[HSE06 hybrid DFT] NiAu4Ag [P4/mmm]: density of states N(E) averaged over approximately E_F ± 0.2 eV = 0.312 states/eV per atom
[r2SCAN+SOC] WC-type zirconium monosulfide, -1% biaxial strain in the (10-10) plane: density of states N(E) averaged over approximately E_F ± 0.2 eV = 0.085 states/eV per atom, strain energy per atom = 3.164 meV atom⁻¹, average in-plane stress (tensile positive) = -2.884 GPa
[r2SCAN meta-GGA] CuAl2-type iron digermanide, +2.4% biaxial strain in the (110) plane, other dimensions held: density of states N(E) averaged over approximately E_F ± 0.2 eV = 0.371 states/eV per atom, spin polarization around the Fermi energy = 3.91 %, largest local magnetic moment (spin contribution) = 2.222 μB, strain energy per atom = 12.01 meV atom⁻¹, average in-plane stress (tensile positive) = 5.527 GPa [measured: unstrained FeGe2 (I4/mcm): ordered moment 1.2 μB (for Fe)]
[HISS] Au4Si [Im-3m, #229]: density of states N(E) averaged over approximately E_F ± 0.2 eV = 0.225 states/eV per atom
[DFT (PBEsol)] RuB2 (ruthenium diboride) [Pmmn, #59]: density of states N(E) averaged over approximately E_F ± 0.2 eV = 0.215 states/eV per atom
[DFT-LDA] Ti2Cr [Cmcm], -1.5% biaxial strain in the (001) plane: density of states N(E) averaged over approximately E_F ± 0.2 eV = 1.322 states/eV per atom
[WC] LaScNi2Sn2 [P-3m1, #164]: density of states N(E) averaged over approximately E_F ± 0.2 eV = 0.515 states/eV per atom
[HSE06 hybrid DFT] Cu8Ag [I4/mmm, #139]: density of states N(E) averaged over approximately E_F ± 0.2 eV = 0.236 states/eV per atom
[rVV10] VWSe3Te [P3m1, #156]: density of states N(E) averaged over approximately E_F ± 0.2 eV = 0.179 states/eV per atom, spin polarization around the Fermi energy = -46.91 %, Hill-averaged shear modulus G_H = 25.69 GPa, Young's modulus (Voigt–Reuss–Hill average) = 64.70 GPa, elastic constant C11 = 136.4 GPa, elastic constant C12 = 39.08 GPa
[AM05] WRu5Si4 [P4/mmm, #123] (remark: doubtful): density of states N(E) averaged over approximately E_F ± 0.2 eV = 0.251 states/eV per atom
[r2SCAN+SOC] RuAgZn2 [P4/mmm, #123], on the lattice of RuCuZn2: density of states N(E) averaged over approximately E_F ± 0.2 eV = 0.330 states/eV per atom
[SG4] Ca2AuGa3 [Cm], -2.4% uniaxial strain along [001]: density of states N(E) averaged over approximately E_F ± 0.2 eV = 0.367 states/eV per atom, strain energy per atom = 3.266 meV atom⁻¹, uniaxial stress σ (positive in tension) = -2.177 GPa
[r2SCAN+SOC] TiMoS4 [R3m, #160]: density of states N(E) averaged over approximately E_F ± 0.2 eV = 0.287 states/eV per atom
[DFT-LDA] HfZrN2 [P63/mmc, #194]: density of states N(E) averaged over approximately E_F ± 0.2 eV = 0.100 states/eV per atom
[DFT (PBEsol)] Na2MgSnTe4 [P2/m, #10]: density of states N(E) averaged over approximately E_F ± 0.2 eV = 0.362 states/eV per atom, Hill-averaged shear modulus G_H = 14.62 GPa, Young's modulus (Voigt–Reuss–Hill average) = 37.98 GPa, Poisson's ratio (Hill) = 0.299, longitudinal sound velocity v_l (polycrystalline) = 3.193 km s⁻¹, polycrystalline shear wave velocity = 1.710 km s⁻¹
[HSE06 hybrid DFT] Nb5CN4 [P-6m2]: density of states N(E) averaged over approximately E_F ± 0.2 eV = 0.218 states/eV per atom
[mBEEF] CsCl-type cobalt aluminide: density of states N(E) averaged over approximately E_F ± 0.2 eV = 0.379 states/eV per atom, average electron speed at the Fermi level = 2.813 10⁵ m/s
[r2SCAN+SOC] TaSi [Pnma, #62], +1% uniaxial strain along [001]: density of states N(E) averaged over approximately E_F ± 0.2 eV = 0.467 states/eV per atom, strain energy per atom = 1.613 meV atom⁻¹, uniaxial stress σ (positive in tension) = 3.349 GPa
[DFT (PBEsol)] CoAl7 [P2/m]: density of states N(E) averaged over approximately E_F ± 0.2 eV = 0.458 states/eV per atom, Hill-averaged shear modulus G_H = 40.51 GPa, Young's modulus (Voigt–Reuss–Hill average) = 107.4 GPa, Poisson's ratio (Hill) = 0.326, longitudinal sound velocity v_l (polycrystalline) = 6.721 km s⁻¹, polycrystalline shear wave velocity = 3.417 km s⁻¹
[r2SCAN+SOC] MoSi3C4 [P3m1, #156]: density of states N(E) averaged over approximately E_F ± 0.2 eV = 0.161 states/eV per atom
[HSE06 hybrid DFT] Mg6Zn2N [Fm-3m, #225]: density of states N(E) averaged over approximately E_F ± 0.2 eV = 0.289 states/eV per atom
[DFT (PBEsol)] rock-salt indium(III) arsenide [Fm-3m, #225]: density of states N(E) averaged over approximately E_F ± 0.2 eV = 0.565 states/eV per atom, average electron speed at the Fermi level = 8.489 10⁵ m/s
[r2SCAN+SOC] Zr2Mo3Al [R-3m, #166], on the lattice of Zr2V3Al: density of states N(E) averaged over approximately E_F ± 0.2 eV = 0.739 states/eV per atom
[DFT-LDA] Ag2CuSiTe4 [I-42m, #121], +3% uniaxial strain along [001]: density of states N(E) averaged over approximately E_F ± 0.2 eV = 0.459 states/eV per atom